Calculated properties

Calculations on the Hf_Zr defect (site 2 of 2) in Zr2GeSiO8 in I-4, #82 (substituted fraction x = 1/4) with DFT (PBE) yield a lattice constant a of 4.843 Å and a mean distance from the doped site to its 8 nearest neighbours of 2.209 Å. With DFT-LDA, we obtain for the neutral Se_S defect (site 3 of 6) in Sn2S3Se in P3m1, #156 (36-atom host supercell, chemical potentials taken from the elemental phases) (remark: doubtful: it includes the strain energy of another functional's geometry) a formation energy of 0.22 eV. Calculations on the neutral V_Sc defect in InScO3 in R32, #155 (cell size N_atoms = 40) with HSEsol yield a calculated widest gap near the Fermi level of 2.703 eV, a calculated gap between filled and empty levels of 1.041 eV, a net spin moment of the cell of 3 μB and a largest spin moment on one atom of 0.650 μB. With SCAN, we obtain for Al2Ga4P3SbAs2 in Cm, #8 a hole mass (harmonic mean over directions) of 0.194 m_e. With SevenNet-0 (machine-learned potential), we obtain for V2Fe2BiSb in P-4m2 a volume of 17.0 Å³ per atom. Calculations on TiTaSi4 in Amm2 with MACE-MPA-0 (machine-learned potential) yield a volume of 14.5 Å³ per atom. Calculations on a neutral O interstitial in Y2TaNbO8 in C2 (24-atom cell) with HSE06@PBE yield a calculated widest gap near the Fermi level of 5.333 eV and a calculated gap between filled and empty levels of 5.333 eV. Calculations on the (110) surface of CoAgCu in I4mm (5.5 Å film) with PW91 yield a work function of 4.30 eV. With DFT-LDA, we obtain for the (1 1 0) facet of aluminium tantalate in C2/m, #12 (thickness t = 10.9 Å) an electron affinity of 3.64 eV. With DFT (PBEsol), we obtain for As substituting for N (site 2 of 4) in Hf3Nb5N8 in Pmm2 (1 in 16) a lattice constant a of 3.057 Å, a lattice constant b of 11.10 Å, a lattice constant c of 5.302 Å, a mean distance from the doped site to its 6 nearest neighbours of 2.406 Å and a change in volume per atom of 4.214 %. Calculations on the Se_As defect in zinc blende aluminum arsenide (substituted fraction x = 1/16) with mBJ (remark: doubtful) yield a net spin moment of the cell of 0.008 μB and a largest spin moment on one atom of 0.000 μB. With r²SCAN+SOC, we obtain for a sheet of TiHf3Se8 in C2/m, #12 (1 monolayer) (remark: doubtful: the gap is so narrow that the bands may be crossed or inverted) a calculated smallest direct gap of 0.128 eV. With EAM (force field), we obtain for B11 AgZr in P4/nmm, #129 (remark: doubtful: it relaxed to a cell whose proportions differ from the given one's by over 8%) a volume of 20.4 Å³ per atom. When AgZr (P4/nmm) is measured, the volume is 19.85 Å³/atom (diffraction). Calculations on the (10-10) surface of In in P63/mmc (14.5 Å film) with PBE+D3 yield a density of states within about 0.2 eV of the Fermi level of 0.491 states/eV per atom. Calculations on the (10-10) facet of NiAs-type nickel bismuthide (thickness t = 3.6 Å) with DFT-LDA (remark: doubtful: it includes the strain energy of another functional's geometry) yield a surface energy of 0.91 J/m². Calculations on the (001) surface of rock-salt ZrN in Fm-3m (15.9 Å film) with DFT (PBEsol) yield a density of states within about 0.2 eV of the Fermi level of 0.327 states/eV per atom. Calculations on SnPb4MgSe6 in P2/m, #10 with PET-OMAD-S (machine-learned potential) yield a shear modulus (Hill average) of 24.50 GPa, a Young's modulus (Hill average) of 63.33 GPa and a highest zone-centre vibration of the computed cell of 192.1 cm⁻¹. Calculations on the (10-10) facet of NiAs-type chromium monotelluride (thickness t = 7.0 Å) with CHGNet 0.3.0 (machine-learned potential) yield a surface energy of 0.17 J/m². Calculations on the (11-20) facet of InBP2 in P3m1, #156 (thickness t = 5.5 Å) with DFT-LDA yield a calculated band gap of 0.00 eV. Calculations on a sheet of In6TeS5 with DFT (PBEsol) (remark: doubtful) yield an electron affinity of 4.45 eV. Calculations on the (11-20) facet of Ag3Ge in P-6m2, #187 (thickness t = 4.3 Å) with DFT (PBE) (remark: doubtful) yield a density of states within about 0.2 eV of the Fermi level of 0.299 states/eV per atom. Calculations on the Ag_Cu defect in Al7CuLa2 in P4mm, #99 (substituted fraction x = 1/4) with DFT (PBEsol) yield a density of states within about 0.4 eV of the Fermi level of 0.384 states/eV per atom. With DFT-LDA, we obtain for the neutral V_As defect (next to 4 P) in a sheet of As4P3Br3 (30-atom host supercell, chemical potentials taken from the elemental phases) (remark: doubtful: it includes the strain energy of another functional's geometry) a formation energy of 0.96 eV. Calculations on chalcopyrite ZnGeAs2 in I-42d with DFT (PBEsol) yield an elastic constant C44 of 52.28 GPa, a Poisson's ratio (Hill average) of 0.254, a longitudinal speed of sound in a polycrystal of 4.772 km/s, a transverse speed of sound in a polycrystal of 2.741 km/s and an elastic Debye temperature of 321.7 K. When it is measured, the transverse speed of sound is 2.73 km/s and the Debye temperature is 263 K (from elastic constants). Calculations on the neutral Hf_Zr defect in ZrHfSe4 in P-3m1, #164 (24-atom host supercell, chemical potentials taken from the elemental phases) with rev-vdW-DF2 (remark: doubtful: it includes the strain energy of another functional's geometry) yield a formation energy of -0.07 eV. Calculations on the Al_Si defect (site 1 of 4) in 8H-silicon carbide (doped with 12.5% aluminum) with MS2 (remark: doubtful) yield a net spin moment of the cell of 0.000 μB and a largest spin moment on one atom of 0.000 μB. With DFT (PBEsol), we obtain for CaIrO3 in Cmcm a density of states within about 0.4 eV of the Fermi level of 0.498 states/eV per atom. Calculations on Ni2SbAs in P-6m2 with DFT (PBEsol) yield a formation energy of -0.29 eV per atom. Calculations on Zn4Zr2SiGeN8 in P1 with PET-MAD-S 1.6+D3(BJ) (machine-learned potential) yield a shear modulus (Hill average) of 70.68 GPa, a Young's modulus (Hill average) of 186.1 GPa, a highest zone-centre vibration of the computed cell of 820.4 cm⁻¹, a Poisson's ratio (Hill average) of 0.317, a longitudinal speed of sound in a polycrystal of 6.808 km/s and a transverse speed of sound in a polycrystal of 3.526 km/s. Calculations on the (0001) facet of beta-silicon nitride (thickness t = 4.4 Å) with HSE06 hybrid DFT yield an electron affinity of 4.17 eV. As measured, Si3N4 (amorphous) has an electron affinity of 2 eV. With PW91, we obtain for SnMg2GeO4 in Pm, #6 a calculated band gap of 1.75 eV. Calculations on the neutral Co_Al defect (next to 8 Al and 4 Mo) in Al5CoMoTi in P4/mmm, #123 (cell size N_atoms = 32) with DFT (PBE) yield a mean outward shift of the defect site's first shell of neighbours of -0.032 Å and a largest shift of a host atom of 0.072 Å.